Computed values

With PBEsol, we obtain for RbN$_2$ in I4/mmm (-1.5% biaxial strain parallel to (100)) a lattice constant c of 6.733 Å, a density of 3.046 g/cm³, a mean distance to the nearest neighbour of 1.709 Å, a shortest distance from N to its first shell of neighbours of 1.173 Å, a longest distance from N to its first shell of neighbours of 1.173 Å and a strain normal to the (100) plane of 1.715 %.

Calculations on MgSnGe2Sb4 in Cm (-1.5% uniaxial strain along [010]) with PBE yield a volume of 27.5 Å³ per atom.

With HSE06@PBE, we obtain for CsCl-type KI (+0.8% biaxial strain parallel to (110)) a calculated smallest direct gap of 4.684 eV. As measured, unstrained KI (B1 (NaCl-type), Fm-3m) has a band gap of 6.2 eV.

Calculations on marcasite-type FeSe$_2$ (-1.2% [010] uniaxial strain) with LDA (remark: doubtful) yield an energy relative to the unstrained cell of 2.374 meV/atom and a uniaxial stress, positive in tension of -4.073 GPa.

With rev-vdW-DF2, we obtain for W$_2$SSe$_3$ in Pmn2$_1$ a volume of 20.0 Å³ per atom.

With PBE, we obtain for Hf$_2$Ta$_3$WC$_6$ in C2 (-1% [100] uniaxial strain) a longest distance from C to its first shell of neighbours of 2.286 Å and a mean transverse strain of 0.246 %.

Calculations on Sr₂KAsBr₂ in P6̄m2, no. 187 with PET-MAD-S 1.6 (machine-learned potential) yield an energy of formation of -1.87 eV per atom.

Calculations on Mn$_2$FePtNi$_4$ in Pmm2 with r2SCAN yield a density of states within about 0.2 eV of the Fermi level of 0.547 states/eV per atom, a spin polarisation near the Fermi level of -44.95 % and a largest spin moment on one atom of 3.757 μB.

With PBE, we obtain for zinc blende ZnSe in F$\bar{4}$3m (+2.4% [110] uniaxial strain) a volume of 23.7 Å³ per atom. As measured, unstrained ZnSe (F-43m) has a volume of 22.76 Å³/atom (diffraction).

With r2SCAN, we obtain for Pd$_3$NiGe$_4$ in Pm (2.5 GPa) a density of states within about 0.2 eV of the Fermi level of 0.254 states/eV per atom.

Calculations on wurtzite-derived MgGeN$_2$ (+1% [010] uniaxial strain) with PBEsol yield a calculated smallest direct gap of 2.721 eV. Experiment gives MgGeN2 (Pna21) a band gap of 4.28 eV (film, optical transmittance).

Calculations on CuH$_4$NiO$_4$ in P$\bar{1}$ with rVV10 (remark: doubtful) yield a hole mass (harmonic mean over directions) of 1.352 m_e.

Calculations on Al$_3$PAs$_2$ in P3m1 with PBEsol yield a mean electron mass of 0.32 electron masses.

Calculations on SiO$_2$ in I4/mmm (3 GPa) with r2SCAN (remark: doubtful) yield a hole mass (harmonic mean over directions) of 2.075 m_e.

Calculations on HfZr$_5$N$_6$ in P$\bar{6}$m2 (sheared by +0.75% between the [0001] and [1$\bar{1}$00] axes) with PBE yield a density of states within about 0.4 eV of the Fermi level of 0.263 states/eV per atom.

With GW (G₀W₀@PBE), we obtain for AsSbSTe$_2$ in R3m (2 GPa) (remark: doubtful: the step to a band edge, which was taken from another method's bands, may not hold here) a calculated smallest direct gap of 0.256 eV.

With PBEsol, we obtain for hcp Cd in P6$_3$/mmc (remark: doubtful) a mean Fermi velocity of 14.46 10⁵ m/s.

With r2SCAN+rVV10, we obtain for a nanosheet of Ge$_2$SeTe (-1% in-plane uniaxial strain perpendicular to the shortest lattice vector) (remark: doubtful: two programs disagree under rev-vdW-DF2) a longest distance from Te to its first shell of neighbours of 3.456 Å.

With PBEsol, we obtain for Al2TaNbO8 in Pnc2 (+1.5% biaxial strain in the (100) plane) a hole mass (harmonic mean over directions) of 1.440 m_e, an energy relative to the unstrained cell of 5.419 meV/atom and a mean in-plane stress, positive in tension of 5.974 GPa.

With rev-vdW-DF2, we obtain for CdSn$_3$S$_4$ in P4mm (2 GPa) a volume of 22.9 Å³ per atom.

With LDA, we obtain for ScN in P6$_3$/mmc (+1.5% biaxial strain parallel to (0001)) a calculated band gap of 0.27 eV. Experimentally, unstrained ScN (Fm-3m) has a band gap of 0.9 eV.

Calculations on antifluorite Mg$_2$Sn in Fm$\bar{3}$m with PET-OMAD-S (machine-learned potential) yield a shear modulus (Hill average) of 21.65 GPa, a Young's modulus (Hill average) of 55.63 GPa, an elastic constant C11 of 66.41 GPa, an elastic constant C12 of 31.42 GPa, an elastic constant C44 of 24.96 GPa and a Poisson's ratio (Hill average) of 0.285. Experiment gives Mg2Sn (Fm-3m) a shear modulus of 34.2 GPa (Voigt average from measured stiffnesses), a C11 of 82.4 GPa, a C12 of 20.8 GPa (sound velocities) and a C44 of 36.6 GPa.

Calculations on TiMoSi2 in Pmmm with SCAN yield a calculated band gap of 0.00 eV.

With mBJ, we obtain for rutile ZnF2 in P42/mnm (+1.6% uniaxial strain along [100]) a calculated smallest direct gap of 6.584 eV. When unstrained ZnF2 (P42/mnm) is measured, the band gap is 7.0 eV.